Calculated properties

At the GGA-PBE level, the (100) surface of Ge2NiPd in Pmn21, orthorhombic (7.1 Å thick film) shows a surface energy σ of 1.18 J/m².
According to GGA-PBE, the (11-20) surface of ordered Sn0.25Ge0.75 in R3m, rhombohedral (H-passivated thin film, t = 4.2 Å) has an ionization energy of 4.95 eV.
According to GGA-PBEsol, PtSeTe in P3m1, trigonal has a V/N of 21.8 A^3/atom.
According to GGA-PBEsol, the (110) surface of FeAl in Pm-3m (10.1 Å film) has a surface energy σ of 2.28 J/m².
According to GGA-PBE, the Ga_Cu defect in a sheet of CuO2Sn (11.1% Ga-doped) has a near-Fermi-level density of states (DOS, window half-width ≈ 0.4 eV) of 0.230 states/eV per atom.
At the GGA-PBE level, the (10-10) surface of NiAl in R-3m (4.7 Å film) shows a mean nearest-neighbour (NN) spacing of 2.369 angstrom, a slab thickness between the outermost nuclei of 3.871 angstrom and a smallest interatomic separation of 2.356 angstrom.
According to r2SCAN meta-GGA, a (100) film of Fe2Ni3 (about 7 Å thick ({211} on the underlying cubic axes), with Pd for the outermost Ni) has a net spin moment of 1.57 μB per atom.
According to GGA-PBE, a sheet of HfZrS2Se2 in Cm (2 layers) has an ionization energy of 5.71 eV.
According to DFT-LDA, the (110) surface of AlMoTi2 in Fm-3m, cubic (6.7 Å thick film) has a work function of 4.74 eV.
At the HSE06 hybrid DFT level, LiNbO3-type lithium metatantalate shows a computed VBM–CBM gap of 5.38 eV. Experiment gives it a band gap of 4.7 eV.
At the SevenNet-0 (machine-learned potential) level, Ge2SnSiO8 in Pmmm shows a Hill shear modulus of 116.8 GPa, a VRH Young's modulus of 297.6 GPa, a max. Γ phonon freq. (computed cell) of 856.7 cm^-1 and an energy relative to the composition-weighted average of GeSiO4 and GeSnO4 in their Pmmm forms of 28.16 meV atom⁻¹.
At the GGA-PBE level, a (111) film of strontium difluoride (≈10-Å-thick layer) shows an ionization energy of 7.67 eV.
At the MACE-MPA-0 (machine-learned potential) level, the (100) surface of CoCu4 in C2/m, monoclinic (3.7 Å thick film) shows a surface energy σ of 1.63 J/m².
At the GGA-PBEsol level, the (110) surface of zinc-blende GaAs in F-43m (18.3 Å film) shows an ionization energy of 4.91 eV. In experiments on it, the ionisation energy is 5.56 eV ((110) face).
According to GGA-PBEsol, the (010) surface of W6C5 in C2/m (9.1 Å film) has a mean nearest-neighbour (NN) spacing of 2.105 angstrom, a slab thickness between the outermost nuclei of 7.684 angstrom and a smallest interatomic separation of 2.022 angstrom.
According to BLYP+D3, the I_Se defect (next to 3 Sb) in a sheet of BiSbSe3 (1 in every 21 substituted) (remark: doubtful) has a work function of 3.84 eV.